DFT results

- CrFeNi2 (P4/mmm): DFT-r2SCAN calculated bandgap 0.00 eV
- rock-salt RbF (Fm-3m): DFT-r2SCAN mean atomic volume 22.4 A^3/atom; vs experiment: volume = 22.43 Å³/atom (diffraction)
- (0001) MgRu2O6 surface (P-31m): DFT-r2SCAN surface energy γ 0.63 J/m²
- Th2Mn3Co (P6_3/mmc): DFT-r2SCAN G 45 GPa, Young's modulus (Y) 112 GPa
- Ti2VCoZnSi (P-4m2): DFT-r2SCAN calculated density 6.07 g/cm³, E_compound − E_competing phases 125 meV/atom, atomisation energy per atom 4.56 eV atom⁻¹, electronic density of states at the Fermi level N(EF) 0.32 per eV per atom
- Ba3Zn3Bi4 (P6_3mc): DFT-r2SCAN net magnetization 0.00 μB per atom
- YRhO3 (Pnma): G0W0 from r2SCAN, before the exciton calculated Eg (G0W0, no excitonic correction) 2.13 eV
- GaSbPo2 (R-3m), (21-34) surface: r2SCAN+D4 surface energy γ 0.35 J/m²
- (001) MgCrAs surface (P4/nmm): DFT-r2SCAN surface energy γ 0.76 J/m²
- V3Tc2C3 (I4/mmm): DFT-r2SCAN G 184 GPa, Young's modulus (Y) 460 GPa
- Co3Ag3Sb4 (Pm): r2SCAN+rVV10 mean atomic volume 17.7 A^3/atom
- skutterudite CoAs3: DFT-r2SCAN negative of the reaction energy (−ΔEr) with solid S 0.33 eV per S atom, first-step mass gain due to S uptake 33.9 %